Formula, Space group, Case, Functional, Result, experimental value
MnO, Pm-3n, -, r²SCAN+U, ΔEf -1.9 eV atom⁻¹, "MnO (Fm-3m): formation enthalpy = -385.2 kJ/mol (powder, tabulated thermochemical value)"
In2Ge, P-3m1, -, r²SCAN, magnetic moment 0.0 μB per atom, -
Sc2Zr4O8Se2S, P63/mmc, -, r²SCAN+rVV10, ΔEf -3.2 eV atom⁻¹, -
Bi2O(SO4), C2/m, -, r²SCAN+rVV10, ρ 6.74 g/cm³; energy above the lowest-energy combination of other phases 298 meV per atom; crystal binding energy relative to isolated atoms 3.99 eV atom⁻¹, -
Fe3GaAl2, C2/m, "double counting: fixed, bands: r2scan, kelvin: 600", "r²SCAN+DMFT at 600 K with a fixed double counting, paramagnetic", theoretical paramagnetic-phase band gap from dynamical mean-field theory 0.0 eV; maximum persistent local magnetic moment along one axis in the paramagnetic state (DMFT) 1.50 μ_B; largest instantaneous local magnetic moment along one axis from DMFT 2.14 μ_B, -
Mn3Fe2Ge, P2/c, -, r²SCAN, magnetic moment 0.0 μB per atom, -
K4CuSb3, P-1, -, r²SCAN, ΔEf -0.5 eV atom⁻¹, -
Co5Al2Te3, P-3m1, -, "PET-OMat, harmonic, on a structure that the potential relaxed and DFT didn't", "frequency of the softest zone-centre optic mode with a machine-learning interatomic potential (negative when imaginary) 3 cm^-1; highest Γ-point phonon frequency without LO-TO splitting (machine-learning potential) 384 cm^-1; lowest cell-doubling zone-boundary phonon frequency (MLIP, imaginary modes shown as negative) -85 cm^-1; imaginary soft-mode frequency from an ML potential (most negative value, 0 if none) -85 cm^-1; highest phonon frequency from a machine-learned interatomic potential 418 cm^-1", -
InVO3, P4mm, -, r²SCAN+U, site magnetic moment (max.) 0.78 μ_B; saturation magnetization 0.00 T; magnitude of the spin polarisation P at the Fermi energy 0.00 %; energy gain of the FM state over the most stable alternative spin configuration -45 meV per magnetic atom, -
TiVCrC(112) surface, P4/nmm, -, r²SCAN, γ_surf 2.6 J m⁻², -
BiRh2O6(111) surface, Pnnm, -, r²SCAN, γ_surf 1.2 J m⁻², -
Cr3Mn2(105) surface, I4/mmm, -, r²SCAN+rVV10, γ_surf 2.5 J m⁻², -
Mo3MnC2, Pc, -, r²SCAN, magnetic moment 0.0 μB per atom, -
Ba2OsO3N, Cmcm, -, r²SCAN, magnetic moment 0.0 μB per atom, -
C15b MgCu4Sn, -, -, r²SCAN, magnetic moment 0.0 μB per atom, -
CoRu3Ga4, P4/mmm, -, "PBEsol+DMFT at 600 K with a fixed double counting, paramagnetic", theoretical paramagnetic-phase band gap from dynamical mean-field theory 0.0 eV; correlation-induced mass enhancement calculated with DMFT 1.28; Sommerfeld coefficient γ per formula unit from DMFT 21.6 mJ/(mol K²); largest instantaneous local magnetic moment along one axis from DMFT 1.45 μ_B; maximum persistent local magnetic moment along one axis in the paramagnetic state (DMFT) 0.22 μ_B, -
PdAsS, P213, -, r²SCAN, shear modulus of elasticity 41 GPa; modulus of elasticity 109 GPa, -
HgNi3SbO8, R-3m, start: HSE06, DFT (HSE06), HSE06 band gap before the G0W0 quasiparticle correction 1.45 eV, -
Ca2TbCr3Te4, P4mm, -, r²SCAN, ρ 5.63 g/cm³; energy above the lowest-energy combination of other phases 332 meV per atom; D(EF) 0.17 per eV per atom, -
Bi8Ni12O37, P23, -, r²SCAN, site magnetic moment (max.) 0.11 μ_B; saturation magnetization 0.04 T; magnitude of the spin polarisation P at the Fermi energy 59 %; energy gain of the FM state over the most stable alternative spin configuration 24 meV per magnetic atom, -
K8Pb2O7(O2), P1, -, r²SCAN, ρ 3.73 g/cm³; energy above the lowest-energy combination of other phases 34 meV per atom; crystal binding energy relative to isolated atoms 3.32 eV atom⁻¹, -
NiWSiO6, Cc, -, r²SCAN+U, magnetic moment 0.0 μB per atom, -
RhSbO3(TeO3), P1, -, r²SCAN+rVV10, ΔEf -1.2 eV atom⁻¹, -
ScBi3As4, P3m1, -, r²SCAN+rVV10, ρ 7.80 g/cm³; energy above the lowest-energy combination of other phases 48 meV per atom; crystal binding energy relative to isolated atoms 3.40 eV atom⁻¹; D(EF) 0.16 per eV per atom, -